compound, space group, case, method, atomic volume [Å³/atom], experimental value
rhombohedral ScSbIn2O6, R3, 1 + 1 superlattice, OFR2, 13.0, -
tetragonal Ba2OTe, P4/nmm, -, PBEsol, 30.9, "volume 31.49 Å³/atom (200 K, diffraction)"